Computed values

compound & space group & case & theory & cell volume per atom [Å^3/atom] & measured \\
\hline
alpha-MnTe & P63/mmc & collinear AFM, moments changing sign from one (10-10) plane to the next & DFT-PBE & 23.8 & MnTe (P63/mmc): volume = 24.89 Å³/atom (diffraction) \\